r2SCAN gives Nb2 O6 W1 (No. 136) a heat of formation of -2.53 eV atom⁻¹.
MACE-MPA-0 (machine-learned potential) predicts that Co3 Pt1 Ru2 Ta2 (No. 12) has a heat of formation of -0.28 eV atom⁻¹.
MACE-MPA-0 (machine-learned potential) gives magnesium aluminum oxide spinel (No. 227) a heat of formation of -3.13 eV atom⁻¹. When MgAl2O4 (Fd-3m) is measured, the formation enthalpy is -2299 kJ/mol (298 K, NIST-JANAF thermochemical tables).
MACE-MPA-0 (machine-learned potential) gives Bi3 Fe3 S8 (No. 166) a heat of formation of -0.22 eV atom⁻¹.
LDA gives aluminum thiophosphate (No. 16) a heat of formation of -0.64 eV atom⁻¹.
PBEsol gives platinum monogermanide (No. 216) (remark: doubtful: it includes the strain energy of another functional's geometry) a heat of formation of -0.11 eV atom⁻¹. As measured, PtGe (Pnma) has a formation enthalpy of -90.79 kJ/mol (direct synthesis calorimetry).
WC predicts that copper aluminum sulfide (No. 38) (remark: doubtful: it includes the strain energy of another functional's geometry) has a heat of formation of -0.53 eV atom⁻¹.
r2SCAN gives lambda-manganese dioxide (remark: doubtful: it includes the strain energy of another functional's geometry) a heat of formation of -1.88 eV atom⁻¹. Experiment gives MnO2 (pyrolusite, P42/mnm) a formation enthalpy of -124.2 kcal/mol (298 K).
LDA predicts that Mo1 N2 Zr3 (No. 44) has a heat of formation of -1.29 eV atom⁻¹.
r2SCAN predicts that Al4PAs2Sb (Pmm2) (remark: doubtful: it includes the strain energy of another functional's geometry) has a heat of formation of -0.53 eV atom⁻¹.
SevenNet-l3i5 (machine-learned potential) gives a sheet of Ga2PbGeI2 a heat of formation of -0.19 eV atom⁻¹.
LDA gives Nb1 Si8 W3 (No. 10) (remark: doubtful: it includes the strain energy of another functional's geometry) a heat of formation of -0.49 eV atom⁻¹.
PBEsol predicts that EuHfO2Cl2 (P4mm) has a heat of formation of -2.82 eV atom⁻¹.
PBE gives Ba3Hf3Al2 (P-4m2) (remark: doubtful: it includes the strain energy of another functional's geometry) a heat of formation of 0.45 eV atom⁻¹.
PBE predicts that Zr2GeO6 (Immm) has a heat of formation of -2.64 eV atom⁻¹.
MACE-MPA-0 (machine-learned potential) predicts that TaWIr2 (P4/mmm) has a heat of formation of -0.43 eV atom⁻¹.
MACE-MPA-0 (machine-learned potential) predicts that Sn5Ge3O8 (Cm) (remark: doubtful: it includes the strain energy of another functional's geometry) has a heat of formation of -1.30 eV atom⁻¹.
PBE predicts that TiAlC2 (P4/mmm) has a heat of formation of -0.10 eV atom⁻¹.
PBEsol predicts that As1 Br1 W1 (No. 156) (remark: doubtful: it includes the strain energy of another functional's geometry) has a heat of formation of 0.06 eV atom⁻¹.
SevenNet-l3i5+D3(BJ) (machine-learned potential) gives F5 Li2 O1 Ta1 (No. 144) a heat of formation of -3.13 eV atom⁻¹.
PET-MAD-S 1.6 (machine-learned potential) gives BiTaSe4 (P-6m2) (remark: doubtful: it includes the strain energy of another functional's geometry) a heat of formation of -0.37 eV atom⁻¹.
PBEsol gives TiMoCSn (Pmm2) a heat of formation of 0.74 eV atom⁻¹.
PBEsol predicts that Cs1 Cu1 Mo1 S4 (No. 216) has a heat of formation of -0.56 eV atom⁻¹.
rev-vdW-DF2 gives HfTi3Nb2N6 (P4/mmm) (remark: doubtful: it includes the strain energy of another functional's geometry) a heat of formation of -1.64 eV atom⁻¹.
r²SCAN+D3(BJ) predicts that O2 Sn1 Zn1 (No. 99) has a heat of formation of -1.26 eV atom⁻¹.
r²SCAN+rVV10 gives C1 O1 Ru2 (No. 187) (remark: doubtful: it includes the strain energy of another functional's geometry) a heat of formation of 0.14 eV atom⁻¹.
vdW-DF-C09 predicts that Sb6 Se1 Te8 (No. 8) (remark: doubtful: it includes the strain energy of another functional's geometry) has a heat of formation of -0.14 eV atom⁻¹.
SevenNet-l3i5 (machine-learned potential) gives O6 Sn1 Sr1 Zr2 (No. 25) a heat of formation of -2.80 eV atom⁻¹.
MACE-MPA-0 (machine-learned potential) predicts that KLaTiO4 (P4/nmm) has a heat of formation of -3.15 eV atom⁻¹.
PBE gives a sheet of HfTiZr2Te8 a heat of formation of -0.81 eV atom⁻¹.
PBEsol predicts that Ba2ZrSnO6 (Fm-3m) has a heat of formation of -2.87 eV atom⁻¹.
LDA predicts that W8CoNiSi2 (P422) (remark: doubtful: it includes the strain energy of another functional's geometry) has a heat of formation of -0.15 eV atom⁻¹.